DFT results

At the r²SCAN level, C₂GeSi₉ (Cm, No. 8) (-3% equibiaxial strain in (010)) shows a lattice constant a of 18.13 Å, a b lattice parameter of 3.657 Å, a cell length c of 6.097 Å, a ρ of 3.043 g/cc, a ⟨d_NN⟩ of 2.049 Å and a shortest C nearest-neighbour distance of 1.871 Å.
According to PBE+U, AgAlF₆Fe (P4₂nm, No. 102) has a lattice constant a of 4.966 Å and a cell length c of 9.609 Å.
According to PBE, O₂PtS₂Sr₂ (Imm2, No. 44) (under 9 GPa pressure) has a lattice constant a of 3.990 Å, a b lattice parameter of 4.472 Å, a cell length c of 13.78 Å, a ρ of 6.301 g/cc, a ⟨d_NN⟩ of 2.234 Å and a shortest O nearest-neighbour distance of 2.018 Å.
According to PBEsol, rutile (O₂Ti) has a lattice constant a of 4.594 Å, a cell length c of 2.943 Å, a ρ of 4.270 g/cc, a ⟨d_NN⟩ of 1.944 Å, a shortest O nearest-neighbour distance of 1.944 Å and a d_max from O to its first coordination shell of 1.978 Å. Experimentally, it has a = 4.594 Å (rutile) and a density of 4.26 g/cm³ (rutile, white pigment).
At the PBEsol level, CrGe₂MoS₂ (P2/m, No. 10) (-3% equibiaxial strain in (001)) shows a lattice constant a of 5.862 Å, a b lattice parameter of 2.735 Å, a cell length c of 6.261 Å, a ρ of 5.966 g/cc, a ⟨d_NN⟩ of 2.351 Å and a shortest S nearest-neighbour distance of 2.225 Å.
According to PBEsol, AlO₄Ti₂ (Fd3̄m, No. 227) (under 9 GPa pressure) has a lattice constant a of 8.168 Å, a ρ of 4.552 g/cc and a ⟨d_NN⟩ of 1.832 Å.
According to PBEsol, Cu₂Na₂O₆Te (C2/m, No. 12) (under uniaxial strain of +1% in the [001] direction) has a lattice constant a of 5.806 Å, a b lattice parameter of 8.643 Å, a cell length c of 6.045 Å, a ρ of 4.792 g/cc, a ⟨d_NN⟩ of 2.011 Å and a shortest Cu nearest-neighbour distance of 1.957 Å. In the lab, Cu2Na2O6Te (C2/m) shows a = 5.706, b = 8.675, c = 5.938 Å (single crystal, single-crystal X-ray diffraction, on the paper's own axes).
At the PBEsol level, Co₂FeNi₄Pt (P4̄m2, No. 115) shows a lattice constant a of 3.566 Å, a cell length c of 7.048 Å, a ρ of 11.18 g/cc and a ⟨d_NN⟩ of 2.475 Å.
According to r²SCAN, cubic SnTe has a lattice constant a of 6.358 Å, a ρ of 6.367 g/cc, a ⟨d_NN⟩ of 3.179 Å, a shortest Sn nearest-neighbour distance of 3.179 Å and a d_max from Sn to its first coordination shell of 3.179 Å. Experimentally, it has a = 6.315 Å (B1) and a density of 6383 kg/m³ (rock salt, 300 K).
At the PBEsol level, CoFe₆Ni (Amm2, No. 38) (-0.5% equibiaxial strain in (001)) shows a lattice constant a of 2.796 Å, a b lattice parameter of 7.875 Å, a cell length c of 7.945 Å, a ρ of 8.596 g/cc, a ⟨d_NN⟩ of 2.407 Å and a shortest Ni nearest-neighbour distance of 2.416 Å.
At the PBEsol level, MgTe (P6₃mc, No. 186) (under uniaxial strain of +3% in the [112̄0] direction) shows a lattice constant a of 4.544 Å, a cell length c of 14.73 Å, a ρ of 3.748 g/cc, a ⟨d_NN⟩ of 2.790 Å, a shortest Mg nearest-neighbour distance of 2.788 Å and a d_max from Mg to its first coordination shell of 2.807 Å. As measured, unstrained MgTe (wurtzite, P63mc) has a density of 3.85 g/cm³.
According to PBE+D3(BJ), Br₃Cl₃Hf₂ (Cm, No. 8) has a lattice constant a of 6.037 Å, a b lattice parameter of 10.92 Å, a cell length c of 6.365 Å, a ρ of 5.564 g/cc, a ⟨d_NN⟩ of 2.537 Å and a β (conventional cell) of 90.40 degrees.
At the r²SCAN level, wurtzite GeSi (P6₃mc, No. 186) shows a lattice constant a of 3.904 Å, a cell length c of 6.453 Å, a ρ of 3.928 g/cc and a ⟨d_NN⟩ of 2.396 Å.
According to PBE+U, Cr₅MnO₁₂ (C2, No. 5) has a lattice constant a of 10.03 Å, a b lattice parameter of 9.240 Å, a cell length c of 5.612 Å and a β (conventional cell) of 110.8 degrees.
At the PBEsol level, Sn2Ge5Si (I-42m) (+1% biaxial strain in the (001) plane) shows a lattice constant a of 5.909 Å, a cell length c of 11.68 Å, a ρ of 5.120 g/cc, a ⟨d_NN⟩ of 2.501 Å, a shortest Si nearest-neighbour distance of 2.451 Å and a d_max from Si to its first coordination shell of 2.451 Å.
According to PBE+D3(BJ), OSb₂Se₂ (P4/nmm, No. 129) has a lattice constant a of 3.939 Å, a cell length c of 14.04 Å, a ρ of 6.361 g/cc and a ⟨d_NN⟩ of 2.512 Å.
According to PBE, AuPd₄Zn₂Zr (R3̄m, No. 166) (under 5 GPa pressure) has a lattice constant a of 4.459 Å, a cell length c of 21.84 Å, a ρ of 11.19 g/cc, a ⟨d_NN⟩ of 2.692 Å, a shortest Zr nearest-neighbour distance of 2.651 Å and a d_max from Zr to its first coordination shell of 2.727 Å.
According to PBEsol, HfO₂ (P4₂/nmc, No. 137) (under 8 GPa pressure) has a lattice constant a of 3.537 Å, a cell length c of 5.058 Å and a ρ of 11.05 g/cc. Experiment gives HfO2 (tetragonal, P42/nmc) at ambient pressure a density of 10.01 g/cm³.
According to PBEsol, L12 Fe3Pt (Pm-3m) has a lattice constant a of 3.667 Å, a ρ of 12.22 g/cc, a ⟨d_NN⟩ of 2.593 Å, a shortest Pt nearest-neighbour distance of 2.593 Å and a d_max from Pt to its first coordination shell of 2.593 Å. In the lab, it shows a = 3.73 Å (L1_2 cubic).
According to PBE, MgO₂Zn (Pm, No. 6) (-1% equibiaxial strain in (001)) has a lattice constant a of 5.207 Å, a b lattice parameter of 3.010 Å, a cell length c of 7.469 Å, a ρ of 5.179 g/cc, a ⟨d_NN⟩ of 2.119 Å and a shortest O nearest-neighbour distance of 2.098 Å.
At the PBE level, TmMn4Al8 (I4/mmm) shows a lattice constant a of 8.805 Å and a cell length c of 5.018 Å.
According to r2SCAN+D3(BJ), GaSbSe₂Te (P3m1, No. 156) has a lattice constant a of 3.960 Å, a cell length c of 28.80 Å, a ρ of 6.077 g/cc and a ⟨d_NN⟩ of 2.765 Å.
At the PBEsol level, MnCo3 (Pm-3m) shows a lattice constant a of 3.438 Å, a ρ of 9.467 g/cc and a ⟨d_NN⟩ of 2.431 Å.
According to r²SCAN, HfO₈Si₂Ti (Pmmm, No. 47) has a lattice constant a of 2.887 Å, a b lattice parameter of 6.313 Å, a cell length c of 6.403 Å, a ρ of 5.841 g/cc and a ⟨d_NN⟩ of 1.850 Å.